| formula | symmetry | system | observed | method | remark | result |
|---|---|---|---|---|---|---|
| InB$_3$N$_4$ | Pmm2, #25 | - | - | rev-vdW-DF2 | - | density ρ 3.698 g/cm³; average nearest-neighbor distance ⟨d$_{NN}$⟩ 1.526 angstrom; unit cell dimension a 2.690 angstrom; b 6.613 angstrom; lattice parameter c 5.131 angstrom; mean distance between the indium site and the 3 closest atoms 1.889 angstrom |
| sodium perrhenate (NaReO$_4$) | I4$_1$/a, #88 | - | density 5.24 g/cm³, a = 5.362, c = 11.718 Å (scheelite) | PBE | - | density ρ 5.043 g/cm³; average nearest-neighbor distance ⟨d$_{NN}$⟩ 1.883 angstrom; unit cell dimension a 5.510 angstrom; lattice parameter c 11.85 angstrom; mean distance between the sodium site and the 8 closest atoms 2.651 angstrom |
| SnZrHf$_2$Se$_8$ | R3m, #160 | - | - | PBE | - | density ρ 6.656 g/cm³; average nearest-neighbor distance ⟨d$_{NN}$⟩ 2.748 angstrom; unit cell dimension a 4.812 angstrom; lattice parameter c 44.74 angstrom; average distance from the Se site to the atoms in its nearest-neighbour shell 3.103 angstrom |
| Si$_3$GeO$_8$ | Cmmm, #65 | - | - | PBE | - | density ρ 4.666 g/cm³; average nearest-neighbor distance ⟨d$_{NN}$⟩ 1.791 angstrom; unit cell dimension a 6.046 angstrom; b 6.098 angstrom; lattice parameter c 5.500 angstrom; mean distance between the silicon site and the 6 closest atoms 1.805 angstrom |
| hexagonal potassium bismuthide | P6$_3$/mmc, #194 | - | density 2.98 g/cm³ (hexagonal, calculated density), a = 6.18, c = 10.93 Å (Na3As type) | PBE | - | density ρ 2.903 g/cm³; average nearest-neighbor distance ⟨d$_{NN}$⟩ 3.633 angstrom; unit cell dimension a 6.237 angstrom; lattice parameter c 11.08 angstrom; mean distance between the bismuth site and the 11 closest atoms 3.863 angstrom |
| SnLiN | P6$_3$mc, #186 | - | - | r²SCAN | - | density ρ 5.112 g/cm³; average nearest-neighbor distance ⟨d$_{NN}$⟩ 2.199 angstrom; unit cell dimension a 3.245 angstrom; lattice parameter c 9.949 angstrom; mean distance between the lithium site and the 3 closest atoms 2.199 angstrom |
| Ga$_2$Ag$_2$SeS$_3$ | P1, #1 | P1-ordered, unlike-pair fraction 58% | - | PBEsol | - | density ρ 5.062 g/cm³; average nearest-neighbor distance ⟨d$_{NN}$⟩ 2.335 angstrom; unit cell dimension a 6.745 angstrom; b 6.801 angstrom; lattice parameter c 7.935 angstrom |
| Pd$_3$TeSe$_5$ | P31m, #157 | - | - | PBEsol | - | density ρ 7.735 g/cm³; average nearest-neighbor distance ⟨d$_{NN}$⟩ 2.534 angstrom; unit cell dimension a 6.590 angstrom; lattice parameter c 4.805 angstrom; mean distance between the palladium site and the 6 closest atoms 2.549 angstrom |
| L12 Pt$_3$Sc | - | - | a = 3.958 Å (ordered Cu3Au type) | PBEsol | - | density ρ 16.96 g/cm³; average nearest-neighbor distance ⟨d$_{NN}$⟩ 2.794 angstrom; unit cell dimension a 3.951 angstrom; mean distance between the scandium site and the 12 closest atoms 2.794 angstrom |
| K2CuPCl6 | Fm-3m | - | - | PBEsol | - | density ρ 2.811 g/cm³; average nearest-neighbor distance ⟨d$_{NN}$⟩ 2.617 angstrom; unit cell dimension a 9.693 angstrom; mean distance between the phosphorus site and the 6 closest atoms 2.412 angstrom |
| Zr$_3$SiO$_8$ | Amm2, #38 | - | - | r²SCAN | - | density ρ 5.465 g/cm³; average nearest-neighbor distance ⟨d$_{NN}$⟩ 1.912 angstrom; unit cell dimension a 3.641 angstrom; b 6.644 angstrom; lattice parameter c 10.80 angstrom; mean distance between the silicon site and the 4 closest atoms 1.820 angstrom |
| MoTaV$_2$P$_4$ | P-6m2, #187 | - | - | PBE | - | density ρ 7.279 g/cm³; average nearest-neighbor distance ⟨d$_{NN}$⟩ 2.427 angstrom; unit cell dimension a 3.216 angstrom; lattice parameter c 25.60 angstrom; mean distance between the vanadium site and the 6 closest atoms 2.403 angstrom |
| SnSrK$_2$Cl$_6$ | P4/mmm, #123 | - | - | PBE | - | density ρ 2.313 g/cm³; average nearest-neighbor distance ⟨d$_{NN}$⟩ 3.022 angstrom; unit cell dimension a 5.627 angstrom; lattice parameter c 11.27 angstrom; mean distance between the strontium site and the 6 closest atoms 2.828 angstrom |
| LiDyPd4 | F-43m | -0.75% biaxial strain in the (001) plane | - | PBEsol | - | density ρ 9.671 g/cm³; average nearest-neighbor distance ⟨d$_{NN}$⟩ 2.756 angstrom; minimum distance from Pd to its nearest neighbors 2.601 angstrom; longest Pd–neighbour distance in the first coordination sphere 2.635 angstrom; (001) out-of-plane strain 0.779 % |
| Zr$_2$SSe$_2$Te | P3m1, #156 | - | - | rVV10 | - | density ρ 5.186 g/cm³; average nearest-neighbor distance ⟨d$_{NN}$⟩ 2.731 angstrom; unit cell dimension a 3.758 angstrom; lattice parameter c 13.09 angstrom; average distance from the Zr site to the atoms in its nearest-neighbour shell 2.693 angstrom |
| Rh2O3(II)-type indium(III) oxide | - | - | a = 7.929, b = 5.482, c = 5.59 Å (powder, on the paper's own axes); In2O3 (cubic bixbyite, Ia-3): density 7.17 g/cm³ (298 K) | r²SCAN | - | density ρ 7.427 g/cm³; average nearest-neighbor distance ⟨d$_{NN}$⟩ 2.146 angstrom; unit cell dimension a 7.991 angstrom; b 5.527 angstrom; lattice parameter c 5.622 angstrom; shortest In nearest-neighbor distance 2.139 angstrom |
| Zn3PSb | Cmme | at 16 GPa | - | PBEsol | - | density ρ 6.938 g/cm³; average nearest-neighbor distance ⟨d$_{NN}$⟩ 2.343 angstrom; mean distance between the antimony site and the 6 closest atoms 2.799 angstrom |
| tin(II) fluoride (SnF$_2$) | Fm-3m, #225 | - | SnF2 (monoclinic, C2/c): density 4.875 g/cm³ (single crystal, 293 K, X-ray) | LDA | - | density ρ 5.575 g/cm³; average nearest-neighbor distance ⟨d$_{NN}$⟩ 2.475 angstrom; unit cell dimension a 5.715 angstrom; mean distance between the tin site and the 8 closest atoms 2.475 angstrom |
| W$_4$S$_3$Se$_5$ | Cm, #8 | Cm-ordered, unlike-pair fraction 45% | - | r2SCAN+D3(BJ) | - | density ρ 8.647 g/cm³; average nearest-neighbor distance ⟨d$_{NN}$⟩ 2.456 angstrom; unit cell dimension a 26.35 angstrom; b 3.249 angstrom; lattice parameter c 5.625 angstrom; conventional unit cell angle β 102.0 deg |
| TlSe-type GaInSe$_2$ | I4/mcm, #140 | - | a = 8.051, c = 6.317 Å (X-ray diffraction) | rev-vdW-DF2 | - | density ρ 5.548 g/cm³; average nearest-neighbor distance ⟨d$_{NN}$⟩ 2.643 angstrom; unit cell dimension a 8.016 angstrom; lattice parameter c 6.381 angstrom; shortest Ga nearest-neighbor distance 2.461 angstrom |
| tetramanganese nitride (Mn$_4$N) | Pm-3m, #221 | - | density 6.789 g/cm³ (X-ray density), a = 3.865 Å (ε, cubic perovskite type) | PBEsol | doubtful | density ρ 7.731 g/cm³; average nearest-neighbor distance ⟨d$_{NN}$⟩ 1.997 angstrom; unit cell dimension a 3.689 angstrom; average distance from the Mn site to the atoms in its nearest-neighbour shell 2.354 angstrom |
| Ge$_2$HfN$_4$ | P2$_1$/m, #11 | - | - | PBE | - | density ρ 6.372 g/cm³; average nearest-neighbor distance ⟨d$_{NN}$⟩ 1.899 angstrom; unit cell dimension a 8.133 angstrom; b 3.228 angstrom; lattice parameter c 8.330 angstrom; conventional unit cell angle β 115.1 deg |
| Li$_3$InSe$_2$ | Cmme, #67 | P = 1.5 GPa | - | PBEsol | - | density ρ 3.498 g/cm³; average nearest-neighbor distance ⟨d$_{NN}$⟩ 2.550 angstrom; minimum distance from Li to its nearest neighbors 2.542 angstrom; longest Li–neighbour distance in the first coordination sphere 2.678 angstrom; volume strain ε$_V$ -21.00 % |
| tr6-calcium disilicide | - | R-3m (form 2) before relaxation | density 2.5 g/cm³ (298 K), a = 3.855, c = 30.6 Å (C12) | PBEsol | - | density ρ 2.498 g/cm³; average nearest-neighbor distance ⟨d$_{NN}$⟩ 2.588 angstrom; unit cell dimension a 3.852 angstrom; lattice parameter c 29.86 angstrom; shortest Ca nearest-neighbor distance 2.977 angstrom |
| FeAlBi2O6 | Amm2, orthorhombic | - | - | PBE | - | density ρ 6.848 g/cm³; average nearest-neighbor distance ⟨d$_{NN}$⟩ 1.899 angstrom; unit cell dimension a 7.042 angstrom; b 5.990 angstrom; lattice parameter c 6.862 angstrom; mean distance between the aluminum site and the 6 closest atoms 2.171 angstrom |
| Li$_4$BN$_2$Cl | P4/mmm, #123 | - | - | PBEsol | - | density ρ 1.238 g/cm³; average nearest-neighbor distance ⟨d$_{NN}$⟩ 1.872 angstrom; unit cell dimension a 4.186 angstrom; lattice parameter c 7.812 angstrom; mean distance between the lithium site and the 2 closest atoms 2.094 angstrom |
| NbTaTiC$_3$ | P-3m1, #164 | P-3m1-ordered, unlike-pair fraction 33% | - | PBEsol | - | density ρ 9.299 g/cm³; average nearest-neighbor distance ⟨d$_{NN}$⟩ 2.191 angstrom; unit cell dimension a 3.114 angstrom; lattice parameter c 15.21 angstrom |
| zinc-blende ZnS | F-43m | - | density 4.1 g/cm³ (zinc blende, average for mineral), a = 5.409 Å (cubic) | r²SCAN | - | density ρ 4.135 g/cm³; average nearest-neighbor distance ⟨d$_{NN}$⟩ 2.334 angstrom; unit cell dimension a 5.389 angstrom; shortest Zn nearest-neighbor distance 2.334 angstrom |
| La2O3 | P6/mmm | started as P-62m | La2O3 (P-3m1): density 6.51 g/cm³ (theoretical full density) | PBE | - | density ρ 4.692 g/cm³; average nearest-neighbor distance ⟨d$_{NN}$⟩ 2.465 angstrom; unit cell dimension a 6.367 angstrom; lattice parameter c 3.285 angstrom; shortest La nearest-neighbor distance 2.465 angstrom |
| FeRuSc$_2$O$_6$ | Pmm2, #25 | - | - | PBE | doubtful | density ρ 4.401 g/cm³; average nearest-neighbor distance ⟨d$_{NN}$⟩ 1.948 angstrom; unit cell dimension a 3.637 angstrom; b 7.329 angstrom; lattice parameter c 4.852 angstrom; mean distance between the scandium site and the 8 closest atoms 2.467 angstrom |
| AlGa$_2$YN$_4$ | P3m1, #156 | - | - | PBEsol | - | density ρ 5.122 g/cm³; average nearest-neighbor distance ⟨d$_{NN}$⟩ 1.961 angstrom; unit cell dimension a 3.284 angstrom; lattice parameter c 10.81 angstrom; mean distance between the yttrium site and the 4 closest atoms 2.171 angstrom |
| La2YLuO6 | Pm | - | - | PBE | - | density ρ 7.062 g/cm³; average nearest-neighbor distance ⟨d$_{NN}$⟩ 2.278 angstrom; unit cell dimension a 5.958 angstrom; b 3.779 angstrom; lattice parameter c 6.659 angstrom; conventional unit cell angle β 90.80 deg |